Computed values

## PbI2, sheet, two layers, parallel, I over a deeper I
MACE-MPA-0+D3(BJ) (machine-learned potential) results
bilayer binding energy: 0.185 J/m²

## In2SeS, sheet, two layers, turned 180°, Se over S
DFT-LDA results
remark: doubtful
CBM depth below vacuum: 5.23 eV

## MnP-type PdSi (Pnma)
DFT (PBEsol) results
D(E) averaged from about 0.4 eV below to about 0.4 eV above E<sub>F</sub>: 0.264 states/eV per atom

## TiSe (Pnma)
PET-OMat-S (machine-learned potential) results
cell volume per atom: 17.6 A^3/atom
lab value: volume = 17.56 Å³/atom (diffraction)

## ThCr2Si2-type SrCo2P2 (I4/mmm)
PW91 results
total magnetic moment per atom: 0.15 μB/atom

## In2Al2P2BiSb (Pm), 3 + 3 superlattice
DFT (PBE) results
average distance from Sb to its 4 nearest neighbors: 2.746 Å
average distance from Bi to its 4 nearest neighbors: 2.807 Å

## AuInSe<sub>2</sub>, freestanding sheet, two layers, turned 180°, Au over Se
PBE+D3(BJ) results
remark: doubtful: the k-mesh, or the interpolation on it, may be too coarse
work function φ: 4.45 eV

## ZnIn2S4, sheet
PBE+D3(BJ) results
lattice constant a: 3.882 Å
average nearest-neighbor distance: 2.424 Å
vertical distance between the top and bottom atoms: 9.467 Å